Simulation summary

[r²SCAN] HfS2(1 1 0) slab in I-42d, slab thickness = 5.8 Å (remark: doubtful: it includes the strain energy of another functional's geometry): surface energy = 0.04 J/m2
[PBE] L12 PdCu3(1 1 1) slab, slab thickness = 6.3 Å: computed band gap = 0.00 eV; vs measured: bulk PdCu3 (Fm-3m): band gap = 0 eV (a metal, no gap)
[PET-OMat-S (machine-learned potential)] ordered Mg0.25Hg0.25Zn0.5S in P3m1: lowest optical phonon at the zone centre (negative if imaginary) = 30.37 cm⁻¹
[LDA] ordered KTa0.5Nb0.5O3 in Fm-3m: energy of formation = -2.99 eV/atom
[PBEsol] ordered Sn0.25Si0.75O2 in C2/m: volume = 8.8 Å³/atom
[PBE+D3(BJ)] InGa3P2As2 in Fmm2 (remark: doubtful: it includes the strain energy of another functional's geometry): energy of mixing from In2PAs and Ga2PAs in the P-4m2 structure = 9.311 meV/atom
[PBE] ordered Ba0.5Sr0.5Hf0.5Zr0.5O3 in Pmmm: volume = 14.7 Å³/atom
[PBEsol] VNbSe4(1 0 0) slab in Cmmm, slab thickness = 13.0 Å: density of states within about 0.2 eV of the Fermi level = 0.737 states/eV per atom, spin polarisation near the Fermi level = 7.77 %, largest spin moment on one atom = 0.786 μB
[HSE06] TaVO5(0 1 0) slab in P2_1/m, slab thickness = 9.3 Å: ionization energy = 7.39 eV
[PBEsol+D3(BJ)] BiSbSeTe2 in R3m, sheet, 1 layer (remark: doubtful): ionization energy = 5.14 eV
[PBE] TaNb5P6 in Imm2, (010) surface, 15.1 Å film: density of states within about 0.2 eV of the Fermi level = 0.423 states/eV per atom
[LDA] trigonal BaSi2(11-20) slab in P-3m1, slab thickness = 10.1 Å: computed band gap = 0.00 eV; vs measured: bulk BaSi2 (phase not stated): band gap = 1.3 eV (approximate value)
[PBE] TiAl2 in Cmmm, Sc(Ti) center, substituted fraction x = 1/12: density of states within about 0.4 eV of the Fermi level = 0.503 states/eV per atom
[vdW-DF-cx] HfSSe in P63mc, sheet, 2 layers (remark: doubtful): ionization energy = 6.32 eV
[PBE] PtPdSi2 in Pmn2_1: energy of formation = -0.58 eV/atom
[PBEsol] wurtzite CdTe(11-20) slab in P6_3mc, slab thickness = 6.9 Å: computed band gap = 1.86 eV; vs measured: CdTe (P63mc): band gap = 1.47 eV (film, UV-Vis absorption)